Simulation summary

Q: What does DFT-PBE give for Ba1 Ge1 Mg1 (P4/nmm)?
A: The mean atomic volume is 29.2 Å3/atom.
When it is measured, the volume is 28.42 Å³/atom (diffraction).

Task: estimate the DFT-r2SCAN result for Li7Pd6Pb5 (P-62m).
Answer: mean atomic volume 18.1 Å3/atom

Q: What does DFT-r2SCAN give for Na2ThN2 (P-3m1)?
A: The mean atomic volume is 15.8 Å3/atom.

Q: What does r2SCAN+rVV10 give for ordered CoTe₀.₅Se₀.₅ (P6̄m2)?
A: The mean atomic volume is 17.1 Å3/atom.

Q: What does DFT-HSE06 give for Ca1 F6 Pt1 (R3̄m)?
A: The mean atomic volume is 12.7 Å3/atom.
As measured, Ca1 F6 Pt1 (R-3) has a volume of 14.64 Å³/atom (diffraction).

Task: estimate the DFT-r2SCAN result for Sm30O44(O2) (Cm).
Answer: mean atomic volume 14.9 Å3/atom

Task: estimate the DFT-r2SCAN result for thiospinel Lu₂FeS₄.
Answer: mean atomic volume 22.5 Å3/atom
Experiment gives it a volume of 22.54 Å³/atom (diffraction).

Task: estimate the DFT-r2SCAN result for Ba2 Cs1 F6 K1 (P2₁/m).
Answer: mean atomic volume 20.2 Å3/atom

Task: estimate the DFT-r2SCAN result for Be18 Co2 Cr2 Mo1 (Fd3̄m) (NSP calculation).
Answer: mean atomic volume 9.0 Å3/atom

Task: estimate the DFT-HSE06 result for Be4 S5 Zn1 (R3m).
Answer: mean atomic volume 15.4 Å3/atom

Task: estimate the r2SCAN+rVV10 result for Bi2O2S (P-3m1).
Answer: mean atomic volume 18.3 Å3/atom

Q: What does DFT-r2SCAN give for rocksalt MgS?
A: The mean atomic volume is 17.6 Å3/atom.
Experimentally, it has a volume of 17.61 Å³/atom (diffraction).

Task: estimate the DFT-PBE result for Eu(OH)₂·H₂O (Pmc2₁).
Answer: mean atomic volume 9.7 Å3/atom

Task: estimate the DFT-PBE result for Mo1 N2 Ta1 (P4/mmm).
Answer: mean atomic volume 10.5 Å3/atom

Q: What does DFT-r2SCAN give for Cd1 H4 Na2 (Fd3̄m)?
A: The mean atomic volume is 13.3 Å3/atom.

Q: What does DFT-r2SCAN give for RbGdS2 (R-3m)?
A: The mean atomic volume is 28.1 Å3/atom.
In the lab, it shows a volume of 27.92 Å³/atom (293 K, diffraction).

Q: What does r2SCAN+rVV10 give for H2 Mn2 O7 Sr3 (C2)?
A: The mean atomic volume is 11.6 Å3/atom.

Q: What does DFT-r2SCAN give for C3 Ti2 W1 (P6₃/mmc)?
A: The mean atomic volume is 10.1 Å3/atom.

Q: What does r2SCAN+U give for B1 Co1 F7 (Cmm2)?
A: The mean atomic volume is 14.5 Å3/atom.

Q: What does DFT-r2SCAN give for TaCrP (P-62m)?
A: The mean atomic volume is 13.4 Å3/atom.

Task: estimate the DFT-r2SCAN result for beta-NiZn (Pm-3m).
Answer: mean atomic volume 11.6 Å3/atom
Experiment gives NiZn (Pm-3m) a volume of 12.30 Å³/atom (diffraction).

Q: What does DFT-r2SCAN give for Ir2 Si1 V5 (Pmm2) (NSP calculation)?
A: The mean atomic volume is 13.3 Å3/atom.

Task: estimate the r2SCAN+rVV10 result for tetragonal ZrOS (P4/nmm).
Answer: mean atomic volume 13.7 Å3/atom
In experiments on ZrOS (P213), the volume is 15.40 Å³/atom (diffraction).

Q: What does DFT-HSE06 give for chalcopyrite BeSnAs2 (I-42d)?
A: The mean atomic volume is 22.1 Å3/atom.

Task: estimate the DFT-HSE06 result for Ga1 O6 Y3 (Cmc2₁).
Answer: mean atomic volume 13.2 Å3/atom

Task: estimate the HSEsol result for ordered La₂Br₀.₅Cl₂.₅ (Cm).
Answer: mean atomic volume 31.1 Å3/atom

Task: estimate the r2SCAN+rVV10 result for Br2 Ni1 (I4₁/amd).
Answer: mean atomic volume 23.0 Å3/atom
As measured, Br2 Ni1 (R-3m) has a volume of 24.21 Å³/atom (diffraction).

Q: What does r2SCAN+rVV10 give for Al1 Ni2 O6 Rb1 (P3̄1m)?
A: The mean atomic volume is 13.4 Å3/atom.

Task: estimate the r2SCAN+U result for Cd1 Mn2 O4 (I4₁/a).
Answer: mean atomic volume 12.0 Å3/atom

Q: What does DFT-r2SCAN give for Co3 Si1 (P6₃/mmc)?
A: The mean atomic volume is 10.6 Å3/atom.

Q: What does r2SCAN+U+rVV10 give for Li3Ag3Mn2Cl10 (C2/m)?
A: The mean atomic volume is 20.7 Å3/atom.

Q: What does DFT-r2SCAN give for Cd1 Na1 Rb1 Te2 (I4̄m2)?
A: The mean atomic volume is 35.2 Å3/atom.